Simulation summary

According to DFT-r2SCAN, Ag2HgSe4Sn (#31) has a lattice constant a of 8.469 Å, a lattice constant b of 7.499 Å and a lattice constant c of 7.103 Å. Experiment gives it a = 8.461, b = 7.34, c = 6.99 Å (diffraction, on the paper's own axes).
At the DFT-PBEsol level, Pb substituting for Tl in ThTl2Au2Te4 (C2/m) (1 in 8) shows a lattice constant a of 16.88 Å, a lattice constant b of 4.561 Å, a lattice constant c of 8.282 Å, a mean distance from the doped site to its 9 nearest neighbours of 3.456 Å and a change in volume per atom of -0.596 %.
According to DFT-r2SCAN, P(C) (site 5 of 5) in C5GeSi6 (#6) (5% P doping) has a lattice constant a of 5.673 Å, a lattice constant b of 3.187 Å, a lattice constant c of 7.976 Å, a mean distance from the doped site to its 4 nearest neighbours of 2.219 Å and a change in volume per atom of 2.368 %.
According to DFT-r2SCAN, Mn(Ni) in GaNiRuV (#119) (1 of 8 replaced) has a lattice constant a of 3.895 Å, a lattice constant c of 6.685 Å, a mean distance from the doped site to its 12 nearest neighbours of 2.628 Å and a change in volume per atom of 0.091 %.
According to DFT-r2SCAN, Hg2Te7Zn5 (#119) has a lattice constant a of 4.400 Å and a lattice constant c of 44.01 Å.
According to DFT-r2SCAN, Sr(Rb) in H6IrK2Rb (#225) (1 of 4 replaced) has a lattice constant a of 8.471 Å, a mean distance from the doped site to its 6 nearest neighbours of 2.524 Å and a change in volume per atom of -0.982 %.
According to DFT-r2SCAN, Sn(In) (site 2 of 2) in Al3B2In3N8 (#35) (1 of 6 replaced) has a lattice constant a of 6.185 Å, a lattice constant b of 6.268 Å, a lattice constant c of 8.903 Å, a mean distance from the doped site to its 4 nearest neighbours of 2.073 Å and a change in volume per atom of 0.116 %.
According to DFT-HSE06, O3PRb (#14) has a lattice constant a of 6.581 Å, a lattice constant b of 4.276 Å and a lattice constant c of 13.32 Å. As measured, it has a = 6.479 Å (printed as c of the P21/n cell, on the paper's own axes).
According to DFT-r2SCAN, Sn substituting for P (next to 1 Al and 3 In) in In3AlP2Sb2 (Pm) (1 in 8) has a lattice constant a of 6.183 Å, a lattice constant b of 4.280 Å, a lattice constant c of 8.776 Å, a mean distance from the doped site to its 4 nearest neighbours of 2.703 Å and a change in volume per atom of 1.966 %.
At the DFT-r2SCAN level, Li2Na2O4Ru (#12) (remark: not the ground state) shows a lattice constant a of 10.62 Å, a lattice constant b of 3.176 Å and a lattice constant c of 7.533 Å.
According to DFT-r2SCAN, MoTa2W (#216) has a lattice constant a of 6.441 Å.
According to DFT-r2SCAN, Br6Li2SbTl (#148) has a lattice constant a of 6.938 Å and a lattice constant c of 23.79 Å.